| compound | symmetry | system | theory | volume [Å³/atom] | experimental value |
|---|---|---|---|---|---|
| Zr2CaSrO6 | P4/mmm, #123 | - | LDA | 13.6 | - |
| ZnCd3S2Se2 | Cm, #8 | - | LDA | 24.6 | - |
| Fe3Sr14As12 | R3, #146 | - | PBE | 29.2 | - |
| AlCr2B2 MAB phase | - | (100) biaxial strain, ε = -0.5% | PET-OMat-S (machine-learned potential) | 9.4 | - |
| SnZrSrBaO6 | P42/mmc, #131 | - | MACE-MPA-0 (machine-learned potential) | 14.7 | - |
| niobium dioxide | I41/a, #88 | -1.6% [001] uniaxial strain | PBEsol | 11.5 | - |
| ZnPb2SeTe2 | P3m1, #156 | 3 GPa | LDA | 25.9 | - |
| molybdenum | - | - | RPBE | 16.0 | volume = 15.59 Å³/atom (diffraction) |
| Al2Ga2Sb3P | P3m1, #156 | (0001) biaxial strain, ε = -3% | PET-OMat-S (machine-learned potential) | 26.3 | - |
| GaB5P3As3 | P3m1, #156 | +1% [0001] uniaxial strain | PBEsol | 13.8 | - |
| CuAu-type GaInAs2 | - | - | LDA | 25.2 | - |
| CdHgTe2 | P3m1 | - | r2SCAN | 35.5 | - |